First-principles data

| formula | space group | system | method | remark | result | lab value |
|---|---|---|---|---|---|---|
| SnGe5SSe5 | Pm | Te substituting for Se (site 5 of 5), 1 in 10 | HSE06 | - | theoretical largest spacing between adjacent energy levels near the Fermi level 0.403 eV; theoretical electronic gap between occupied and empty levels 0.403 eV | - |
| 8H-zinc monosulfide | - | - | r²SCANh | - | theoretical largest spacing between adjacent energy levels near the Fermi level 3.400 eV; theoretical electronic gap between occupied and empty levels 3.400 eV | band gap = 3.83 eV (8H) |
| CuBa2TeO6 | No. 139 | Nb_Te defect, 1/4 substitution | r²SCANh | - | theoretical largest spacing between adjacent energy levels near the Fermi level 0.954 eV; theoretical electronic gap between occupied and empty levels 0.000 eV; net magnetic moment of the simulation cell (spin only) 5 μ_B; maximum atom-resolved spin moment 0.888 μ_B | - |
| CdZn4SeTe4 | Cm | - | r²SCAN+D3(BJ) | - | theoretical largest spacing between adjacent energy levels near the Fermi level 1.524 eV; theoretical electronic gap between occupied and empty levels 1.524 eV | - |
| Cd2GeSiP4 | No. 82 | - | HSE06 | - | theoretical largest spacing between adjacent energy levels near the Fermi level 2.082 eV; theoretical electronic gap between occupied and empty levels 2.082 eV | - |
| Hf3S5Te | P31m | neutral F interstitial, 27-atom cell | LDA | - | theoretical largest spacing between adjacent energy levels near the Fermi level 0.756 eV; theoretical electronic gap between occupied and empty levels 0.000 eV | - |
| Li2TlI3 | P-4m2 | - | DD-r²SCANH | - | theoretical largest spacing between adjacent energy levels near the Fermi level 4.723 eV; theoretical electronic gap between occupied and empty levels 4.723 eV | - |
| ZnTa2O6 | P42/mnm | Ge substituting for O (site 1 of 2), 1 in 24 | r²SCAN | - | theoretical largest spacing between adjacent energy levels near the Fermi level 1.599 eV; theoretical electronic gap between occupied and empty levels 0.771 eV | undoped ZnTa2O6 (Pbcn): band gap = 4.36 eV |
| P4N3Cl11 | No. 146 | C_N defect, 1/6 substitution | HSE03 | - | theoretical largest spacing between adjacent energy levels near the Fermi level 2.389 eV; theoretical electronic gap between occupied and empty levels 1.415 eV; net magnetic moment of the simulation cell (spin only) 1 μ_B; maximum atom-resolved spin moment 0.407 μ_B | - |
| NiLa2GeO6 | No. 12 | Ni_La^0 defect, supercell of 30 atoms | r²SCANh | not the ground state | theoretical largest spacing between adjacent energy levels near the Fermi level 1.637 eV; theoretical electronic gap between occupied and empty levels 1.637 eV; net magnetic moment of the simulation cell (spin only) 7 μ_B; maximum atom-resolved spin moment 1.716 μ_B | - |
| magnesium tetraboride | No. 62 | - | optB88-vdW | - | theoretical largest spacing between adjacent energy levels near the Fermi level 0.404 eV; theoretical electronic gap between occupied and empty levels 0.404 eV | - |
| Ba2BO3Br | P-3m1 | - | B1WC | - | theoretical largest spacing between adjacent energy levels near the Fermi level 4.909 eV; theoretical electronic gap between occupied and empty levels 4.909 eV | - |
| CuBa2LiP2 | No. 187 | Zn_Li defect, 1/4 substitution | HSE06 | - | theoretical largest spacing between adjacent energy levels near the Fermi level 0.391 eV | - |
| diindium trisulfide | No. 55 | Se_S defect (site 2 of 3), 1/24 substitution | evGW0@r²SCAN | - | theoretical largest spacing between adjacent energy levels near the Fermi level 2.106 eV; theoretical electronic gap between occupied and empty levels 2.106 eV | undoped In2S3 (beta, tetragonal, I41/amd): band gap = 2.0 eV (single crystal, optical absorption) |
| CoKRb2H6 | No. 225 | Va_H^0 defect, supercell of 40 atoms | PBEsol | - | theoretical largest spacing between adjacent energy levels near the Fermi level 0.794 eV; theoretical electronic gap between occupied and empty levels 0.794 eV | - |
| hexagonal trilithium antimonide | No. 194 | Sb_i^0 defect, biaxial ε∥ = +2.4% on (0001), 24 atoms/cell | SCAN | - | theoretical largest spacing between adjacent energy levels near the Fermi level 0.689 eV; theoretical electronic gap between occupied and empty levels 0.000 eV | Li3Sb (hexagonal, P63/mmc): band gap = 1.0 eV (n-type) |
| ilmenite lithium metaniobate | - | - | GW (G0W0@r²SCAN) | - | theoretical largest spacing between adjacent energy levels near the Fermi level 5.994 eV; theoretical electronic gap between occupied and empty levels 5.994 eV | LiNbO3 (R3c): band gap = 4.0 eV (approximate value) |
| AuO | No. 88 | - | DD-RSH-CAM | - | theoretical largest spacing between adjacent energy levels near the Fermi level 1.414 eV; theoretical electronic gap between occupied and empty levels 1.414 eV | - |
| Pb6S2Se3Te | No. 164 | Va_Se^0 defect (site 1 of 2), supercell of 48 atoms | r²SCAN | - | theoretical largest spacing between adjacent energy levels near the Fermi level 0.471 eV; theoretical electronic gap between occupied and empty levels 0.471 eV | - |
| YTl2InBr6 | R3 | Pb substituting for Tl (site 2 of 2), 1 in 6 | r²SCAN | - | theoretical largest spacing between adjacent energy levels near the Fermi level 1.309 eV; theoretical electronic gap between occupied and empty levels 0.935 eV | - |
| ZnBeSeTe | No. 25 | Be_Te^0 defect, supercell of 32 atoms | PBEsol0 | - | theoretical largest spacing between adjacent energy levels near the Fermi level 2.345 eV; theoretical electronic gap between occupied and empty levels 2.345 eV | - |
| CuBaSi2P3 | No. 11 | Sr_Ba defect, 1/6 substitution | HSE06 | - | theoretical largest spacing between adjacent energy levels near the Fermi level 1.144 eV; theoretical electronic gap between occupied and empty levels 1.144 eV | - |
| HgCd3SeTe3 | No. 1 | S_Te defect (site 1 of 3), 1/12 substitution | SOGGA11-X | - | theoretical largest spacing between adjacent energy levels near the Fermi level 2.588 eV; theoretical electronic gap between occupied and empty levels 2.588 eV | - |
| SiSn | No. 44 | - | HSE06 | - | theoretical largest spacing between adjacent energy levels near the Fermi level 0.387 eV; theoretical electronic gap between occupied and empty levels 0.387 eV | - |
| hexagonal tungstia | No. 191 | Hf_W defect, x_Hf = 16.7% | HSE06 | doubtful: the moment doesn't fit the electron count, so bands are partly filled on this k-mesh | theoretical largest spacing between adjacent energy levels near the Fermi level 1.414 eV; theoretical electronic gap between occupied and empty levels 0.000 eV; net magnetic moment of the simulation cell (spin only) 0.998 μ_B; maximum atom-resolved spin moment 0.217 μ_B | WO3 (P6/mmm): band gap = 2.81 eV (nanostructure, UV-vis diffuse reflectance) |
| Zn4SeTe3 | P-43m | - | WC | - | theoretical largest spacing between adjacent energy levels near the Fermi level 1.253 eV; theoretical electronic gap between occupied and empty levels 1.253 eV | - |
| GaInScN3 | No. 8 | Ti_Sc defect (site 1 of 2), 1/6 substitution | HSE06 | - | theoretical largest spacing between adjacent energy levels near the Fermi level 2.326 eV; theoretical electronic gap between occupied and empty levels 0.000 eV | - |
| ZnCdTe2 | No. 156 | Hg_Zn defect, 1/9 substitution | GW (G0W0@r²SCAN) | - | theoretical largest spacing between adjacent energy levels near the Fermi level 1.547 eV; theoretical electronic gap between occupied and empty levels 1.547 eV | - |
| beryllium monoxide | No. 136 | Pt_Be defect, x_Pt = 6.25% | rev-vdW-DF2 | - | theoretical largest spacing between adjacent energy levels near the Fermi level 2.264 eV; theoretical electronic gap between occupied and empty levels 0.382 eV | undoped BeO (wurtzite, P63mc): band gap = 10.5 eV (approximate value) |
| Zn4Sn3MgO8 | No. 6 | F_O defect (site 8 of 8), 1/16 substitution | rVV10 | doubtful: it relaxed to a cell whose proportions differ from the given one's by over 8% | theoretical largest spacing between adjacent energy levels near the Fermi level 1.074 eV; theoretical electronic gap between occupied and empty levels 0.000 eV | - |
| YBa2O3F | No. 129 | Sr_Ba defect (5-fold site), 1/8 substitution | r²SCAN-L | - | theoretical largest spacing between adjacent energy levels near the Fermi level 3.529 eV; theoretical electronic gap between occupied and empty levels 3.529 eV | - |
| MnBaP2S8 | No. 147 | Si_P defect, 1/6 substitution | r²SCAN | - | theoretical largest spacing between adjacent energy levels near the Fermi level 0.381 eV; theoretical electronic gap between occupied and empty levels 0.000 eV | - |